{"formula": "Li5AlS4", "sg": "No. 11", "xc": "r²SCAN", "theoretical density [g cm⁻³]": 1.89, "formation energy ΔEcp relative to the most competing phases [meV per atom]": 6, "atomization energy per atom [eV/atom]": 3.82}
{"formula": "Na3PSe4 (sodium tetraselenophosphate)", "sg": "No. 114", "case": "gap: G0W0, wavelength: 365, thickness: 500", "xc": "r²SCAN with independent particles and G0W0's gap, where absorption reaches 1 per μm", "remark": "1.07 eV above the gap", "photon energy at which the absorption coefficient reaches 1 μm⁻¹ [eV]": 4.05}
{"formula": "K2LiLuP2", "sg": "P-4m2", "xc": "r²SCANh", "computed bandgap [eV]": 2.73}
{"formula": "Rb3SbBrCl5", "sg": "No. 1", "xc": "HSE06", "computed Eg^dir [eV]": 4.13}
{"formula": "Li7N2Cl", "sg": "Cmcm", "xc": "HSE06", "computed Eg^dir [eV]": 2.98}
{"formula": "ScBeSi", "sg": "No. 187", "xc": "r²SCAN", "bulk modulus B0 [GPa]": 105}
{"formula": "Fe2Ga2SiN5", "sg": "No. 5", "xc": "r²SCAN", "theoretical density [g cm⁻³]": 5.32, "formation energy ΔEcp relative to the most competing phases [meV per atom]": 72, "atomization energy per atom [eV/atom]": 4.90, "DOS at the Fermi level [per eV per atom]": 0.71}
{"formula": "ReNCl4 (rhenium nitride tetrachloride)", "sg": "No. 79", "xc": "r²SCAN", "r2SCAN-calculated ε_inf": 5.47}
{"formula": "MnCO3 (manganese(II) carbonate)", "sg": "No. 13", "xc": "r²SCAN+U+rVV10", "magnetization M [μB per atom]": 0.00}
{"formula": "WFeP", "sg": "No. 62", "xc": "r²SCAN", "remark": "the magnetic order is undecided", "largest atom-resolved magnetic moment [μB]": 0.17, "net magnetization [T]": 0.00, "Fermi-level spin polarization magnitude [%]": 0.0, "magnetic energy difference ΔE = E_other − EFM (lowest-energy other order) [meV per magnetic atom]": -1}
{"formula": "PrMgZn2", "sg": "Fm-3m", "xc": "r²SCAN", "atomic volume [A^3/atom]": 21.2}
{"formula": "CdCr2Se4 (cadmium chromium selenide)", "sg": "No. 186", "xc": "r²SCAN", "computed Eg^dir [eV]": 0.70, "experiment": "CdCr2Se4 (Fd-3m): band gap 1.16 eV (20 K)"}
{"formula": "TlNbO3", "sg": "Fd-3m", "xc": "a Pourbaix diagram (r²SCAN, with tabulated energies of ions and oxides)", "worst-case fractional loss of atoms except O and H by dissolution or volatilisation at pH 1 for potentials from −0.7 to 0.7 V [%]": 50, "volume of O-bearing solid corrosion products normalised to the parent volume where the parent is least stable in the −0.7 to 0.7 V window at pH 1": 0.0, "max. ΔG_pbx (pH 1, −0.7 to 0.7 V) [eV/atom]": 0.40}
{"formula": "Pb2Mn3O8", "sg": "No. 12", "xc": "r²SCAN+U+rVV10", "largest atom-resolved magnetic moment [μB]": 2.63, "net magnetization [T]": 0.62, "magnetic energy difference ΔE = E_other − EFM (lowest-energy other order) [meV per magnetic atom]": 1}
{"formula": "RaCa2Bi2", "sg": "No. 62", "xc": "r²SCAN+rVV10", "theoretical density [g cm⁻³]": 6.57, "formation energy ΔEcp relative to the most competing phases [meV per atom]": 91, "atomization energy per atom [eV/atom]": 3.24}
{"formula": "ErOs2Si2", "sg": "No. 139", "xc": "PBE", "atomic volume [A^3/atom]": 16.7, "experiment": "volume 16.31 Å³/atom (diffraction)"}
{"formula": "ReP2O7", "sg": "No. 148", "xc": "a test of r²SCAN's magnetic order (no splitting calculated)", "HSE06-calculated average altermagnetic (AM) splitting of opposite-spin bands [eV]": 0.000}
{"formula": "defect chalcopyrite CdGa2S4", "sg": "I-4", "xc": "r²SCAN+rVV10", "ΔHf [eV/atom]": -0.84}
{"formula": "Cu2Pd5O8", "sg": "No. 71", "xc": "r²SCAN", "largest atom-resolved magnetic moment [μB]": 0.71, "net magnetization [T]": 0.08, "Fermi-level spin polarization magnitude [%]": 40, "magnetic energy difference ΔE = E_other − EFM (lowest-energy other order) [meV per magnetic atom]": 6}
{"formula": "Ca4MgO5", "sg": "No. 166", "xc": "r²SCAN", "atomic volume [A^3/atom]": 12.9}
{"formula": "FeThI5Br", "sg": "P1", "xc": "r²SCAN+U", "computed Eg^dir [eV]": 2.44}
{"formula": "PdSeCl", "sg": "No. 2", "xc": "r²SCAN+rVV10", "ΔHf [eV/atom]": -0.52}
{"formula": "Na2H2S3O10F2", "sg": "No. 18", "xc": "r²SCAN+rVV10", "atomic volume [A^3/atom]": 13.4}
{"formula": "NaLiCoN", "sg": "No. 47", "xc": "r²SCAN linear response, Monte Carlo", "Néel temperature from linear-response theory [K]": 536}